First-principles data

compound; space group; system; method; remark; atomic volume [Å³ per atom]; expt.
SrAuZn; Pnma; -; DFT (r2SCAN); -; 23.7; -
Cr4Fe2AlGa; Pmmm; 1 + 1 superlattice; DFT (PBEsol); -; 11.3; -
CaPbCu4O6; Pmm2; superlattice, 1/1 stacking; DFT (r2SCAN); -; 13.1; -
YPtGe2; Cmcm; -; DFT (PBEsol); -; 19.2; -
FePdNi4; P-3m1; superlattice, 2/2 stacking; MACE-MPA-0 (machine-learned potential); -; 12.0; -
AlGaTe2; P4/nmm; superlattice, 2/2 stacking; SevenNet-0 (machine-learned potential); doubtful: it relaxed to a cell whose proportions differ from the given one's by over 8%; 27.5; -
L11 PtAg; R-3m; -; vdW-DF-C09; -; 15.8; -
TiGeO4; Cmmm; 1 + 1 superlattice; DFT (r2SCAN); -; 9.9; -
LaYRh2In4; Amm2; superlattice, 1/1 stacking; DFT (PBEsol); -; 21.8; -
BaSrO2; P-6m2; superlattice, 3/3 stacking; DFT (r2SCAN); -; 18.7; -
Pd4Ag2ZnHg; P4/mmm; superlattice, 1/1 stacking; HSE12s; doubtful: it relaxed to a cell whose proportions differ from the given one's by over 8%; 16.2; -
Y3AsTe2; P-3m1; -; DFT (PBEsol); -; 26.7; -
GdRuPd; Imma; -; PET-OMat-S (machine-learned potential); -; 18.6; -
CsRhS2; R-3m; -; HISS; -; 22.0; -
CoTeS; Pmn21; -; DFT (r2SCAN); -; 18.3; -
Al2SbAs; P-6m2; 3 + 3 superlattice; PET-OMAD-S (machine-learned potential); -; 20.5; -
BaSrIn2Sn2H2; Pm; superlattice, 1/1 stacking; hybrid DFT (HSE06); -; 25.8; -
LaCuAuGe2; I-4m2; -; DFT (PBEsol); -; 19.0; -
Zr8Co2IrPt; P4212; superlattice, 2/2 stacking; DFT (r2SCAN); -; 19.4; -
CuPtAl3; P2/m; superlattice, 1/1 stacking; DFT (r2SCAN); -; 15.4; -
zinc blende HgSe; -; -; DFT (LDA); -; 28.0; volume = 28.15 Å³/atom (diffraction)
MgHfZr; P21/m; 2 + 2 superlattice; DFT (PBEsol); -; 22.3; -
VCrN; P-31m; 2 + 2 superlattice; hybrid DFT (HSE06); -; 9.6; -
Cr4AlGa; P4/nmm; superlattice, 2/2 stacking; AM05; -; 12.1; -
HfZrAl; Amm2; superlattice, 1/1 stacking; PET-MAD-S 1.6 (machine-learned potential); -; 20.2; -
HfFeIrGa; F-43m; -; DFT (r2SCAN); -; 14.5; -
Nb5RuGe2; P-4m2; -; DFT (r2SCAN); -; 16.3; -
Ba6SnGeO2; Pmma; 2 + 2 superlattice; SOGGA; -; 30.2; -
Zn2SiGeP2Sb2; P1; superlattice, 3/3 stacking; DFT (r2SCAN); -; 23.3; -
Ta3W3Au2; R32; superlattice, 1/1 stacking; EAM (force field); -; 17.8; -
Mg2Au4AlGa; P-3m1; superlattice, 1/1 stacking; PET-OMAD-S (machine-learned potential); -; 17.7; -
cubic perovskite BaNbO3; Pm-3m; -; DFT (PBEsol); -; 13.6; volume = 13.18 Å³/atom (diffraction)